Formula  Symmetry  System  Functional  Cell volume per atom [Å³/atom]  observed
Ba2Zr2Ti3O12  R-3, no. 148  -  DFT-PBEsol  12.6  -
GeSiO4  P2  -0.5% uniaxial strain along [001]  DFT-PBEsol  13.1  -
NaAgO  P4/nmm, no. 129  -  DFT-PBEsol  14.5  NaAgO (I-4m2): volume 17.37 Å³/atom (diffraction)
LuAlO3  P63/mmc  -0.5% biaxial strain in the (10-10) plane  DFT-PBEsol  11.2  -